Calculated properties

MgO (Fm-3m) (at 20 GPa) was studied in PBE (remark: without LO-TO splitting), where its top zone-centre optical mode equals 473 cm-1. Experiment gives MgO (rocksalt, Fm-3m) at ambient pressure a highest zone-centre phonon of 396 cm⁻¹ (single crystal, 300 K, infrared spectroscopic ellipsometry).